First-principles data

Compound, Symmetry, Case, Theory, Remark, Top optical phonon [cm-1], experiment
La2CrMoO8, "C2, no. 5", +3% uniaxial deformation along [001], SevenNet-0 (machine-learned potential), without LO-TO splitting, 796, -
CdSO4, Cmcm, -, PBEsol, without LO-TO splitting, 1178, -
CsCl-type cobalt monosilicide, -, "uniaxial strain ∥ [001]: +1%, transverse dimensions constant", r²SCAN, without LO-TO splitting, 285, "unstrained CoSi (P213): highest zone-centre phonon 420 cm⁻¹ (single crystal, infrared reflectivity)"
BaCu2S2, I41/amd, -3% biaxial strain in the (001) plane, r²SCAN, without LO-TO splitting, 393, -
YNiB2, Amm2, +0.75% uniaxial strain along [100], HSEsol, without LO-TO splitting, 1039, -
ordered In0.5Al0.25Ga0.25P0.5Sb0.5, "Cm, no. 8", "-2.4% (010) biaxial strain, out-of-plane dimension fixed", PET-MAD-S 1.6 (machine-learned potential), without LO-TO splitting, 392, -
CaScCu2Pb2, "P-3m1, no. 164", +1.5% (0001) biaxial strain, PBEsol, without LO-TO splitting, 218, -
Cd2InBiO6, "R3, no. 146", -, MACE-MPA-0 (machine-learned potential), without LO-TO splitting, 584, -
ordered Ta0.5Nb0.5Co2Al3, "I4/mmm, no. 139", in the TaNbRh4Al6 lattice, PET-OMat-S (machine-learned potential), without LO-TO splitting, 319, -
RbPbIrH6, "F-43m, no. 216", -, r²SCAN, without LO-TO splitting, 2016, -
brownmillerite Sr2In2O5, -, -1% uniaxial deformation along [001], r²SCAN, without LO-TO splitting, 697, -
ordered Ge0.9Si0.1, "R3m, no. 160", -, GFN1-xTB (tight binding), without LO-TO splitting, 312, -
TiNb3B4, "Cm, no. 8", -, HSE06, without LO-TO splitting, 669, -
ordered Sn0.5Ge0.5S0.5Te0.5, "Pm, no. 6", -, rev-vdW-DF2, without LO-TO splitting, 208, -
Cu2NbAs2, "P-3m1, no. 164", -, r²SCAN, without LO-TO splitting, 228, -
η-AuSn4, "Ccce, no. 68", "uniaxial strain ∥ [001]: +1.6%, transverse dimensions constant", PET-OMat-S (machine-learned potential), without LO-TO splitting, 123, -
BaCu2Bi2, "P4/nmm, no. 129", -, PET-OMat-S (machine-learned potential), without LO-TO splitting, 151, -
Sr2BiCl, "R-3m, no. 166", -, AM05, without LO-TO splitting, 137, -
Ti2NiPt, "P4mm, no. 99", -, PET-OMat-S (machine-learned potential), without LO-TO splitting, 258, -
LiKMoO4, "I-4, no. 82", in the LiAgMoO4 lattice, r²SCAN, without LO-TO splitting, 956, -
monoclinic aluminium niobate, "C2/m, no. 12", +3% uniaxial deformation along [010], PBEsol, without LO-TO splitting, 920, -
Bi3SbS3Te3, "Pm, no. 6", -, rVV10, without LO-TO splitting, 216, -
SnZnSe2, "R3m, no. 160", under 1 GPa pressure, LDA, without LO-TO splitting, 254, -
ordered HgSe0.25Te0.75, "Amm2, no. 38", -, Stillinger-Weber (force field), without LO-TO splitting, 200, -